{"formula": "orthorhombic CoPt", "sg": "Pmma", "experiment": "CoPt (CuAuI type, P4/mmm): ordered moment = 1.6 μB (for Co, atomically ordered); CoPt (phase not stated): Young's modulus = 196.13 GPa (tempered after quenching, partly ordered)", "xc": "hybrid DFT (HSE06)", "remark": "not the ground state", "density of states N(E) averaged over approximately E_F ± 0.4 eV [states/eV per atom]": 0.338, "Hill shear modulus [GPa]": 55.19, "Hill-averaged Young's modulus [GPa]": 150.0, "Γ-point frequency of the computational cell's topmost phonon branch [cm-1]": 224.4, "largest atomic spin magnetic moment [μ_B]": 2.461, "VRH Poisson's ratio": 0.359}
{"formula": "monoclinic CaTlSbBr2Cl4", "sg": "C2", "case": "uniaxial strain ∥ [001]: -1.5%", "xc": "DFT (r2SCAN)", "remark": "without LO-TO splitting", "ω_max(Γ) [cm-1]": 239}
{"formula": "ScAl3N4", "sg": "Amm2", "case": "-1.6% uniaxial strain along [010]", "xc": "DFT (r2SCAN)", "calculated minimum direct band gap [eV]": 3.701}
{"formula": "hexagonal LaHAt2", "sg": "P63/mmc", "xc": "PET-MAD-S 1.6+D3(BJ) (machine-learned potential)", "frequency of the lowest Γ-point optical mode (negative values denote imaginary frequencies) [cm-1]": 15.08}
{"formula": "tetragonal InSn", "sg": "P4/mmm", "xc": "RPA@r2SCAN", "heat of formation [eV atom⁻¹]": 0.07}
{"formula": "FeSi", "sg": "Pm-3m", "experiment": "FeSi (cubic B20, P213): highest zone-centre phonon = 436 cm⁻¹ (Raman scattering)", "xc": "DFT (PBEsol)", "remark": "without LO-TO splitting", "ω_max(Γ) [cm-1]": 326}
{"formula": "CsSbO2", "sg": "C2/c", "xc": "DFT (r2SCAN)", "heat of formation [eV atom⁻¹]": -1.69}
{"formula": "tetragonal LiZn2AlSe4", "sg": "I-4", "xc": "DFT (LDA)", "heat of formation [eV atom⁻¹]": -0.86}